Calculated properties

In the lab, unstrained CdS (F-43m) shows a volume of 24.81 Å³/atom (diffraction).
Task: estimate the PET-OMat-S+D3(BJ) (machine-learned potential) result for CdS (cadmium monosulfide) (R3m) (uniaxially strained by -3% along [1-100]).
Answer: volume per atom 25.0 A^3/atom

Q: What does BEEF-vdW give for K2LaRuO6 (Fm-3m)?
A: The volume per atom is 15.9 A^3/atom.

Task: estimate the hybrid DFT (HSE06) result for In3Ag2Co2Sb3 (P3m1) (uniaxially strained by -2.4% along [1-100]).
Answer: volume per atom 21.2 A^3/atom

Q: What does EAM (force field) give for Ta8Ni3Pt (Ibam)?
A: The volume per atom is 16.0 A^3/atom.

Q: What does DFT (r2SCAN) give for Pt2Al (Pmma) (biaxially strained by +1.5% in the (001) plane)?
A: The volume per atom is 14.9 A^3/atom.

Measurements on C4H6N4O3S2 (P-1) at ambient pressure find a volume of 10.81 Å³/atom (100 K, diffraction).
Task: estimate the r²SCAN+D3(BJ) result for C4H6N4O3S2 (P-1) (at 2 GPa).
Answer: volume per atom 9.5 A^3/atom

Task: estimate the DFT (PBEsol) result for W5MoN6 (P3m1).
Answer: volume per atom 11.5 A^3/atom

In the lab, C10H8I2N2Pd (C2/c) shows a volume of 13.17 Å³/atom (293 K, diffraction).
Task: estimate the r²SCAN+rVV10 result for C10H8I2N2Pd (C2/c).
Answer: volume per atom 12.6 A^3/atom

Experimentally, unstrained C24H56BiI9N4 (P-1) has a volume of 12.49 Å³/atom (290 K, diffraction).
Task: estimate the DFT (r2SCAN) result for C24H56BiI9N4 (P-1) (uniaxially strained by +3% along [010]) (remark: doubtful: the cell isn't fully relaxed).
Answer: volume per atom 13.1 A^3/atom

Q: What does DFT (r2SCAN) give for ordered Mg0.5Zn0.375Cd0.125Te (C2)?
A: The volume per atom is 31.9 A^3/atom.

As measured, unstrained TiPdGe (P-62m) has a volume of 15.52 Å³/atom (293 K, diffraction).
Q: What does DFT (PBEsol) give for TiPdGe (Pnma) (uniaxially strained by +0.5% along [001])?
A: The volume per atom is 15.2 A^3/atom.

Task: estimate the hybrid DFT (HSE06) result for CoNi2Sb8 (P-1).
Answer: volume per atom 21.9 A^3/atom